{"formula": "HfS8TiZr2", "sg": "P-3m1", "case": "O dopant on a S site (site 1 of 4), substituted fraction x = 1/24", "xc": "HSE06+D3(BJ)", "calculated widest DOS gap near the Fermi level E_F [eV]": 1.248, "calculated HOMO-LUMO gap [eV]": 1.248}
{"formula": "AlGa2N3", "sg": "P-4m2", "case": "neutral N vacancy (site 2 of 3), 48-atom simulation cell", "xc": "HSE", "remark": "doubtful: the run may have ended in a false, metastable or unconverged electronic or spin state", "calculated widest DOS gap near the Fermi level E_F [eV]": 2.561, "total spin magnetic moment of the cell [μB]": 0.000, "maximum local spin moment [μB]": 0.000, "experiment": "AlGa2N3 (alloy, P63mc): band gap = 4.09 eV (film, photoluminescence peak)"}
{"formula": "beta-PbO2", "sg": "P42/mnm", "case": "S substituting for O, 1 in 16", "xc": "HSE12", "calculated widest DOS gap near the Fermi level E_F [eV]": 0.484, "calculated HOMO-LUMO gap [eV]": 0.484, "experiment": "undoped PbO2 (β, P42/mnm): optical gap = 1.7 eV"}
{"formula": "O12Pb3SrTi4", "sg": "Amm2", "case": "neutral O vacancy (site 3 of 5), 40-atom simulation cell", "xc": "r²SCAN", "calculated widest DOS gap near the Fermi level E_F [eV]": 1.691, "calculated HOMO-LUMO gap [eV]": 0.455}